Computed values

We ran HSE06@PBE on a sheet of ZrMo2O8 (+0.5% biaxial strain in its plane) and found that its calculated band gap is 5.09 eV.

We ran PET-OMAD-S (machine-learned potential) on a sheet of ZrSeTe (-1% biaxial strain in its plane) and found that its strain energy is 1.458 meV per atom and its mean in-plane 2D stress (positive = tensile) is -0.578 N/m.

We ran PBE0@PBE on Li₅SbO [F-43m, cubic] (on the lattice of Li5BiO) and found that its calculated band gap is 1.94 eV.

We ran DFT-PBE on TiNbSr₂O₆ [P4/mmm, tetragonal] (-1% uniaxial strain along [001]) and found that its density of states within about 0.2 eV of the Fermi energy is 0.206 states/eV per atom, its strain energy is 1.193 meV per atom and its uniaxial stress (+ tensile, − compressive) is -3.024 GPa.

We ran rev-vdW-DF2 on SnTiSe₄ [P-3m1, trigonal] and found that its lattice constant a is 3.710 angstrom, its unit cell dimension c is 12.09 angstrom, its crystallographic density D_x is 5.557 g/cc and its average nearest-neighbour interatomic distance is 2.651 angstrom.

When BiFe₂AsO₆ [Cmc2₁, orthorhombic] is calculated with PBE+U, the net spin moment is 0.00 Bohr magnetons per atom.

We ran DFT-PBEsol on AlGaIn₂N₄ [I-4, tetragonal] (-1.5% biaxial strain in the (001) plane) and found that its average volume per atom is 12.8 Å^3/atom.

We ran DFT (LDA) on Zn₃CdSSe₃ [R3m, rhombohedral] and found that its lattice constant a is 7.940 angstrom, its unit cell dimension c is 9.765 angstrom, its crystallographic density D_x is 5.396 g/cc and its average nearest-neighbour interatomic distance is 2.383 angstrom.

We ran DFT-PBEsol on ZnMgTe₂ [P3m1, trigonal] and found that its crystallographic density D_x is 4.675 g/cc, its average nearest-neighbour interatomic distance is 2.680 angstrom, its lattice constant a is 4.400 angstrom, its unit cell dimension c is 21.91 angstrom and its mean distance d_avg of the 4 nearest atoms from the Te site is 2.711 angstrom.

When SnZrBa₂O₆ [P4/mmm, tetragonal] is calculated with r2SCAN0, the calculated band gap is 5.87 eV. When BaZr0.5Sn0.5O3 (alloy, Pm-3m) is measured, the band gap is 4.2 eV (UV-vis diffuse reflectance at room temperature).

We ran MACE-MPA-0 (machine-learned potential) on Ta3Cr3C4 [P3m1] and found that its G_H is 106.5 GPa, its Hill-averaged Young's modulus is 279.6 GPa, its elastic modulus C11 is 428.3 GPa, its elastic modulus C12 is 173.1 GPa, its elastic modulus C13 is 164.4 GPa and its elastic modulus C33 is 382.4 GPa.

When Ga₃In₄P₅As₂ [R3m, rhombohedral] is calculated with DFT-PBEsol, the calculated band gap is 0.43 eV.

When valentinite (antimony(III) oxide) (+3% biaxial strain in the (001) plane) is calculated with DFT-PBEsol, the orientationally averaged effective hole mass (harmonic average) is 1.015 mₑ and the mean in-plane normal stress in the tension-positive convention is 2.051 GPa.

When Ni₂HgAs₂O₈ [Fddd, orthorhombic] is calculated with PBE+U, the net spin moment is 0.00 Bohr magnetons per atom.

We ran DFT-PBE on Al₃TiC₃ [P6₃/mmc, hexagonal] (+2% biaxial strain in the (0001) plane) and found that its average volume per atom is 11.4 Å^3/atom.

We ran DFT-PBEsol on PtNiPd₂Ge₄ [Pm, monoclinic] (+1.5% biaxial strain in the (100) plane) and found that its lattice constant a is 5.530 angstrom, its b-axis length is 3.632 angstrom, its unit cell dimension c is 6.170 angstrom, its crystallographic density D_x is 10.14 g/cc, its average nearest-neighbour interatomic distance is 2.443 angstrom and its distance from nickel to the closest atom in its first coordination shell is 2.406 angstrom.

When Ti2CSn MAX phase [P63/mmc] (+1.6% biaxial strain in the (0001) plane) is calculated with DFT (LDA), the average volume per atom is 14.5 Å^3/atom.

When CrNb₃Ti₂N₆ [P3m1, trigonal] is calculated with WC (remark: doubtful: it includes the strain energy of another functional's geometry), the heat of formation is -1.58 eV per atom.

When NiPdCo [P3m1, trigonal] (-3% biaxial strain in the (11-20) plane) is calculated with SevenNet-0 (machine-learned potential), the average volume per atom is 12.3 Å^3/atom.

When Mo₃WS₄Se₄ [Pm, monoclinic] (-2% biaxial strain in the (001) plane) is calculated with PBE+D3(BJ), the orientationally averaged effective hole mass (harmonic average) is 1.012 mₑ, the strain energy is 12.50 meV per atom and the mean in-plane normal stress in the tension-positive convention is -5.402 GPa.

When CaLi2 [I4/mmm] is calculated with LAK, the average volume per atom is 28.7 Å^3/atom. In the lab, CaLi2 (Fd-3m) shows a volume of 28.94 Å³/atom (diffraction).

We ran DFT-PBEsol on AlGaN₂ [Cm, monoclinic] and found that its lattice constant a is 11.55 angstrom, its b-axis length is 3.148 angstrom, its unit cell dimension c is 5.444 angstrom, its crystallographic density D_x is 4.745 g/cc, its average nearest-neighbour interatomic distance is 1.905 angstrom and its lattice angle β of the conventional cell is 118.1 deg.

When Co₃LuP₂ [P6/mmm, hexagonal] is calculated with DFT-PBE (remark: doubtful), the degree of spin polarisation around E_F is 22.87 %.

When Ta₂CN [P4/nmm, tetragonal] (+3% biaxial strain in the (100) plane) is calculated with SCAN, the density of states within about 0.2 eV of the Fermi energy is 0.390 states/eV per atom.